| Formula | Symmetry | Method | Volume [Å³/atom] | expt. |
|---|---|---|---|---|
| Ca4Zr4O11 | Amm2 | r2SCAN meta-GGA | 14.0 | - |
| PdS (palladium sulfide) | P6₃/mmc | MACE-MPA-0 (machine-learned potential) | 16.7 | PdS (P42/m): volume 17.07 Å³/atom (diffraction) |